Calculated properties

Ag3AsO4 (space group P-43n), -3% biaxial strain in the (001) plane, other dimensions held | PET-MAD-S 1.6 (machine-learned potential) | energy relative to the unstrained structure: 16.26 meV/atom | ⟨σ∥⟩ (tension positive): -6.520 GPa
GaCu2AuTe4 (space group Amm2, no. 38) | r²SCAN-L (remark: doubtful: it includes the strain energy of another functional's geometry) | energy relative to the ordered I-42m structure: -6.310 meV/atom
MgAu3 (space group I4/mmm, no. 139), -1% uniaxial strain along [001] | OFR2 | cell volume per atom: 16.9 Å3/atom [experiment: unstrained MgAu3 (Cmcm): volume 16.92 Å³/atom (diffraction)]
NiScO3 (space group R3c, no. 161) | GGA-PBEsol (remark: without LO-TO splitting) | highest-frequency Γ mode without LO–TO splitting: 582 cm-1
CuInSi2O6 (space group R3), -0.5% biaxial strain in the (0001) plane | evGW0@r²SCAN | calculated E_gap: 2.53 eV
MoRb2OCl5 (space group I4mm, no. 107), +1% biaxial strain in the (110) plane | HSE | calculated E_gap: 2.67 eV
PdNb2S6 (space group C2/m), -1.2% biaxial strain in the (010) plane | rVV10 | cell volume per atom: 19.6 Å3/atom
C4H20Cl6Ir2O6 (space group P-1, no. 2), +1.5% uniaxial strain along [100] | HSE06+D3 | calculated minimum direct band gap: 3.789 eV | energy relative to the unstrained structure: 0.134 meV/atom | axial stress under uniaxial loading (tensile positive): 0.289 GPa
PuIn3 (space group Pm-3m) | HSE (remark: not the ground state; doubtful) | VRH shear modulus G: 8.56 GPa | VRH Young's modulus: 24.21 GPa | elastic constant C11: 92.68 GPa | elastic constant C12: 23.71 GPa | elastic constant C44: 1.50 GPa | polycrystalline Poisson's ratio ν (Hill average): 0.414
Cr3Nb2N5 (space group P-6m2, no. 187) | LDA | calculated E_gap: 0.00 eV
PbCdMg3SeTe4 (space group Cm, no. 8), on the lattice of Mg3CdHgSeTe4 | HSE | calculated minimum direct band gap: 2.339 eV
MoRu2Co (space group Pmm2) | GGA-PBEsol | lowest zone-center optical phonon frequency (negative if imaginary): 131.6 cm-1
TiTa3Si2C6 (space group P3m1) | r²SCAN | ΔHf: -0.14 eV per atom
Ca2TlKBr6 (space group R3, no. 146) | sX-LDA | calculated minimum direct band gap: 4.622 eV | optical transition energy (median): 8.380 eV
Rb2I3BrF2 (space group Amm2, no. 38), Amm2 order with 0% unlike pairs | GGA-PBEsol | max. Γ phonon freq. (computed cell): 301.7 cm-1 | energy relative to the ordered I4mm structure: 20.66 meV/atom
GaAs5 (space group Cc, no. 9), at 8 GPa | HSE12s | calculated E_gap: 0.00 eV